{"compound": "elemental silicon (Si)", "space_group": "I-43m, #217", "system": "Al_Si (site 2 of 4), sublattice concentration 1/46", "method": "GGA-PBE", "a-axis length [Å]": 10.12, "average distance from the dopant site to its 4 nearest neighbors [Å]": 2.474, "volumetric strain based on volume per atom [%]": 0.657}
{"compound": "SnPtS2Se2", "space_group": "P2/m, #10", "method": "r2SCAN+D3(BJ)", "a-axis length [Å]": 5.747, "b-axis lattice constant [Å]": 3.699, "unit cell dimension c [Å]": 6.362}
{"compound": "MnP-type platinum monosilicide", "system": "Au_Pt, sublattice concentration 1/16", "method": "GGA-PBE", "a-axis length [Å]": 5.673, "b-axis lattice constant [Å]": 3.652, "unit cell dimension c [Å]": 5.983, "average distance from the dopant site to its 10 nearest neighbors [Å]": 2.738, "volumetric strain based on volume per atom [%]": 0.824}
{"compound": "GaAl7N8", "space_group": "Cm, #8", "method": "LDA", "a-axis length [Å]": 20.64, "b-axis lattice constant [Å]": 3.102, "unit cell dimension c [Å]": 5.371, "β (conventional cell) [deg]": 105.1}
{"compound": "W3MoSe4Te4", "space_group": "Pm, #6", "system": "Ta_W (next to 4 Se, 2 Te and 2 W), sublattice concentration 1/6", "method": "r2SCAN+rVV10", "a-axis length [Å]": 6.137, "b-axis lattice constant [Å]": 3.406, "unit cell dimension c [Å]": 14.06, "average distance from the dopant site to its 8 nearest neighbors [Å]": 2.715, "volumetric strain based on volume per atom [%]": -0.694}
{"compound": "CsRb4Ca2As3", "space_group": "I4/mmm, #139", "method": "GGA-PBE", "a-axis length [Å]": 5.454, "unit cell dimension c [Å]": 25.48, "density [g/cm3]": 3.416, "mean nearest-neighbour (NN) spacing [Å]": 3.429, "shortest interatomic distance [Å]": 3.062}
{"compound": "ZrTi3O8", "space_group": "Pm, #6", "method": "GGA-PBE", "a-axis length [Å]": 6.094, "b-axis lattice constant [Å]": 3.836, "unit cell dimension c [Å]": 9.235}
{"compound": "NiCu2Zn", "space_group": "P4/mmm", "observed": "a = 3.635, c = 3.635 Å", "method": "GGA-PBE", "a-axis length [Å]": 3.601, "unit cell dimension c [Å]": 3.706}
{"compound": "chromic iodide (CrI3)", "system": "two-dimensional crystal", "method": "GGA-PBEsol", "a-axis length [Å]": 6.816, "mean nearest-neighbour (NN) spacing [Å]": 2.688, "thickness excluding van der Waals radii [Å]": 3.081, "average bond length from I to its 2 closest atoms [Å]": 2.688}
{"compound": "MgZn3O4", "space_group": "Pm, #6", "method": "GGA-PBEsol", "a-axis length [Å]": 5.565, "b-axis lattice constant [Å]": 3.236, "unit cell dimension c [Å]": 10.70}
{"compound": "SnSiGe2", "space_group": "I-42d, #122", "system": "Sb_Ge, sublattice concentration 1/16", "method": "r²SCAN", "a-axis length [Å]": 5.903, "unit cell dimension c [Å]": 11.55, "average distance from the dopant site to its 4 nearest neighbors [Å]": 2.720, "volumetric strain based on volume per atom [%]": 2.184}
{"compound": "Pt3CuAl4", "space_group": "R3", "method": "GGA-PBE", "a-axis length [Å]": 6.906, "unit cell dimension c [Å]": 8.486}
{"compound": "CaZrBi2", "space_group": "R-3m, #166", "method": "GGA-PBE", "a-axis length [Å]": 4.296, "unit cell dimension c [Å]": 22.64, "density [g/cm3]": 7.560, "mean nearest-neighbour (NN) spacing [Å]": 3.072, "shortest interatomic distance [Å]": 3.025}
{"compound": "GaAlSb2", "space_group": "Cm, #8", "method": "GGA-PBE", "a-axis length [Å]": 6.290, "b-axis lattice constant [Å]": 5.584, "unit cell dimension c [Å]": 6.271, "density [g/cm3]": 5.909, "mean nearest-neighbour (NN) spacing [Å]": 2.835, "β (conventional cell) [deg]": 119.7}
{"compound": "Cs2PdI2F4", "space_group": "C2/m, #12", "method": "GGA-PBE", "a-axis length [Å]": 10.88, "b-axis lattice constant [Å]": 7.369, "unit cell dimension c [Å]": 8.819, "density [g/cm3]": 4.068, "mean nearest-neighbour (NN) spacing [Å]": 2.405, "β (conventional cell) [deg]": 125.9}
{"compound": "CdZnTe2", "space_group": "Pmm2, #25", "method": "GGA-PBE", "a-axis length [Å]": 4.512, "b-axis lattice constant [Å]": 4.512, "unit cell dimension c [Å]": 19.32}
{"compound": "CaGe2", "space_group": "P-3m1", "system": "Na substituting for Ca, 1 in 9", "method": "GGA-PBE", "a-axis length [Å]": 4.078, "unit cell dimension c [Å]": 4.969, "average distance from the dopant site to its 6 nearest neighbors [Å]": 3.067, "volumetric strain based on volume per atom [%]": 0.331}
{"compound": "TaP", "space_group": "I41md", "system": "Nb substituting for Ta, 1 in 18", "method": "r²SCAN", "a-axis length [Å]": 3.320, "average distance from the dopant site to its 6 nearest neighbors [Å]": 2.535, "volumetric strain based on volume per atom [%]": 0.070}
{"compound": "Ba2ZrHfO6", "space_group": "P4/mmm, #123", "method": "GGA-PBE", "a-axis length [Å]": 4.219, "unit cell dimension c [Å]": 8.438}
{"compound": "Ti3Nb3Al2C4", "space_group": "P3m1, #156", "method": "GGA-PBEsol", "a-axis length [Å]": 3.093, "unit cell dimension c [Å]": 18.60}
{"compound": "Hf3ZrO8", "space_group": "P1, #1", "method": "GGA-PBEsol", "a-axis length [Å]": 5.091, "b-axis lattice constant [Å]": 5.172, "unit cell dimension c [Å]": 5.258}
{"compound": "Sc3Al2N5", "space_group": "C2/m, #12", "method": "GGA-PBEsol", "a-axis length [Å]": 10.15, "b-axis lattice constant [Å]": 3.065, "unit cell dimension c [Å]": 7.482}
{"compound": "chalcopyrite silver selenogallate", "observed": "a = 5.992, c = 10.883 Å (diffraction), density 5.84 g/cm³ (chalcopyrite, X-ray)", "method": "r²SCAN", "a-axis length [Å]": 6.009, "unit cell dimension c [Å]": 11.01, "density [g/cm3]": 5.604, "mean nearest-neighbour (NN) spacing [Å]": 2.480, "shortest interatomic distance [Å]": 2.423}
{"compound": "Ga2AlBi3", "space_group": "P3m1, #156", "method": "GGA-PBEsol", "a-axis length [Å]": 4.488, "unit cell dimension c [Å]": 10.96}